DFT results

Formula; Symmetry; experiment; Theory; Remark; Result
tetragonal SrTiO₃; No. 140; "SrTiO3 (Pm-3m): electronic permittivity 6.2 (from n squared); SrTiO3 (cubic perovskite, Pm-3m): refractive index 2.38 (single crystal, n0)"; GGA-PBEsol; -; "mean electronic relative permittivity 6.374; long-wavelength refractive index (mean over directions) 2.525"
monoclinic Cs₂SnBrCl₂I₃; No. 8; -; GGA-PBE; doubtful; "mean electronic relative permittivity 3.551; long-wavelength refractive index (mean over directions) 1.884"
monoclinic LaScO₃; No. 12; LaScO3 (Pnma): refractive index 2.15 (film, ellipsometry at 400 nm); GGA-PBEsol; -; "mean electronic relative permittivity 4.132; long-wavelength refractive index (mean over directions) 2.033"
Sn3GeS8; I-42m; -; r2SCAN+D3(BJ)-ATM; -; "mean electronic relative permittivity 5.665; long-wavelength refractive index (mean over directions) 2.380"
cubic ordered Cs₀.₇₅Rb₀.₂₅F; No. 221; -; r²SCAN; -; "mean electronic relative permittivity 2.219; long-wavelength refractive index (mean over directions) 1.490; birefringence (extraordinary less ordinary index) 0.000"
cubic BaZrO₃; No. 221; electronic permittivity 4; GGA-PBE; -; "mean electronic relative permittivity 4.867; long-wavelength refractive index (mean over directions) 2.206; birefringence (extraordinary less ordinary index) 0.000"
ZnTe; -; electronic permittivity 7.3 (zincblende), refractive index 2.76 (at 1240 nm, 298 K); GGA-PBE; doubtful; "mean electronic relative permittivity 9.172; long-wavelength refractive index (mean over directions) 3.029"
rhombohedral YLuAl₂O₆; No. 155; -; GGA-PBE; -; "mean electronic relative permittivity 4.149; long-wavelength refractive index (mean over directions) 2.037; birefringence (extraordinary less ordinary index) -0.044"
triclinic InGaAl₂Se₆; No. 1; -; GGA-PBEsol; doubtful; "mean electronic relative permittivity 7.443; long-wavelength refractive index (mean over directions) 2.728"
alpha-Na₂MoO₄; -; refractive index 1.714; r²SCAN; -; "mean electronic relative permittivity 2.806; long-wavelength refractive index (mean over directions) 1.675; birefringence (extraordinary less ordinary index) 0.000"
tetragonal Ag₆Cr₂O₈BrCl; No. 99; -; DFT-LDA; doubtful; "mean electronic relative permittivity 7.885; long-wavelength refractive index (mean over directions) 2.808"
Al4AsP3; P-43m; -; GGA-PBEsol; doubtful; "mean electronic relative permittivity 8.628; long-wavelength refractive index (mean over directions) 2.937"
trigonal Mg₃ZnSiGeO₈; No. 156; -; GGA-PBEsol; -; "mean electronic relative permittivity 3.265; long-wavelength refractive index (mean over directions) 1.807; birefringence (extraordinary less ordinary index) -0.013"
cubic BaSrTi₂O₆; No. 225; "Ba0.5Sr0.5TiO3 (alloy, Pm-3m): electronic permittivity 5.72 (298 K, square of refractive index, film deposited at 40% OMR, refractive index squared); Ba0.5Sr0.5TiO3 (alloy, perovskite, Pm-3m): refractive index 2.19 (film, at 850 nm, average over 800-900 nm, Swanepoel envelope)"; GGA-PBEsol; -; "mean electronic relative permittivity 6.576; long-wavelength refractive index (mean over directions) 2.564; birefringence (extraordinary less ordinary index) 0.000"
cubic BaSrZnWO₆; No. 216; -; GGA-PBEsol; -; "mean electronic relative permittivity 4.893; long-wavelength refractive index (mean over directions) 2.212; birefringence (extraordinary less ordinary index) 0.000"
orthorhombic ordered Hf₀.₅Ti₀.₅O₂; No. 26; Hf0.5Ti0.5O2 (orthorhombic, Pbcn): refractive index 2.08 (film, at 550 nm, as deposited, XPS Hf:Ti 0.48:0.52); GGA-PBEsol; -; "mean electronic relative permittivity 3.686; long-wavelength refractive index (mean over directions) 1.920"